Simulation summary

formula	symmetry	method	result	experiment
orthorhombic Br4ICl3	Imm2	r2SCAN+D3(BJ)	compression modulus 11 GPa	-
tetragonal Zr3Pd4As4	I-42m	DFT (PBEsol)	ΔEf -0.74 eV per atom	-
orthorhombic ZrSe2	Pbca	HISS	calculated minimum direct energy gap 1.701 eV	ZrSe2 (P-3m1): smallest direct gap = 1.61 eV
NbAgCo3Ni	R3m	DFT (PBEsol)	compression modulus 219 GPa	-